crystal; system; experiment; functional; computed E_gap [eV]
P-WCu2S4; ultrathin sheet, 1-layer slab; WCu2S4 (I-42m): optical gap 2.1 eV (roughly, at an unstated temperature, by diffuse reflectance, on a powder); vdW-DF-cx; 1.61